Computed values

According to PBEsol, trigonal Ba3NbO9SrTa (space group P3m1) has an average volume per atom of 15 Å³/atom.
According to PBEsol, B2 NbRu (space group Pm-3m) has an average volume per atom of 15 Å³/atom. As measured, it has a volume of 16.14 Å³/atom (diffraction).
At the PET-OMat-S (machine-learned potential) level, tetragonal FeY4Zn3 (space group P4/mmm) shows an average volume per atom of 22 Å³/atom.
According to PBEsol, tetragonal CuGaPd2 (space group P4/mmm) (+0.8% biaxial strain parallel to (001)) has an average volume per atom of 14 Å³/atom.
At the r2SCAN+D3(BJ)-ATM level, TaSn3SSe7 (space group P3m1) shows an average volume per atom of 25 Å³/atom.
According to AM05, TiO2 (space group P6222) (started as P3221) has an average volume per atom of 20 Å³/atom. When TiO2 (P42/mnm) is measured, the volume is 10.40 Å³/atom (diffraction).
At the r2SCAN level, orthorhombic Ba4BiNiO8 (space group Cmmm) shows an average volume per atom of 16 Å³/atom.
At the r2SCAN+D3(BJ) level, orthorhombic HfMoO8TiZr (space group P222) (uniaxial strain ε = +1.6% along [010]) shows an average volume per atom of 11 Å³/atom.
At the PET-OMat-S (machine-learned potential) level, rhombohedral C2HfTa (space group R-3m) (-3% biaxial strain parallel to (10-10)) shows an average volume per atom of 11 Å³/atom.
According to r2SCAN, orthorhombic Fe4GeP3Sr2 (space group Amm2) has an average volume per atom of 17 Å³/atom.
According to r2SCAN+D3(BJ), monoclinic Br2ISn (space group C2/m) has an average volume per atom of 43 Å³/atom.
At the MACE-MPA-0 (machine-learned potential) level, tetragonal Ba2N2Os (space group I4/mmm) shows an average volume per atom of 24 Å³/atom.
According to r2SCAN, cubic Fe3Pt (space group Pm-3n) (parallel spin alignment) has an average volume per atom of 13 Å³/atom. Experimentally, Fe3Pt (Pm-3m) has a volume of 14.49 Å³/atom (diffraction).
According to PET-MAD-S 1.6 (machine-learned potential), Sr2Pt4SnGeSi2 (space group P-4m2) has an average volume per atom of 20 Å³/atom.
At the MACE-MPA-0 (machine-learned potential) level, monoclinic CaCuMg5Zn (space group C2/c) shows an average volume per atom of 23 Å³/atom.
According to r2SCAN, rhombohedral Sb4Te3 (space group R-3m) (uniaxial strain ε = -3% along [11-20]) has an average volume per atom of 33 Å³/atom.
According to r2SCAN, hexagonal CsTe4TlY2 (space group P-6m2) has an average volume per atom of 37 Å³/atom.
At the PET-OMAD-S+D3(BJ) (machine-learned potential) level, rhombohedral NbRb3Se3Te (space group R3m) shows an average volume per atom of 33 Å³/atom.
According to SevenNet-0 (machine-learned potential), cubic K3NaNb4O12 (space group Im-3m) has an average volume per atom of 13 Å³/atom.
According to HSE06, trigonal CHf6N2 (space group P-31m) (-1.5% biaxial strain parallel to (10-10)) has an average volume per atom of 16 Å³/atom.
At the r2SCAN level, chalcopyrite AgInSe2 (space group I-42d) shows an average volume per atom of 28 Å³/atom. In experiments on AgInSe2 (I-42d), the volume is 27.00 Å³/atom (diffraction).
At the LDA level, Mn3Si (space group Fm-3m) shows an average volume per atom of 10 Å³/atom. Experimentally, Mn3Si (Fm-3m) has a volume of 11.67 Å³/atom (diffraction).
At the HISS level, tetragonal BPt (space group I41/amd) shows an average volume per atom of 11 Å³/atom. Experimentally, BPt (P63/mmc) has a volume of 9.91 Å³/atom (diffraction).
According to r2SCAN, hexagonal Br3RbTi (space group P63/mmc) (remark: doubtful: it relaxed to a cell whose proportions differ from the given one's by over 8%) has an average volume per atom of 31 Å³/atom.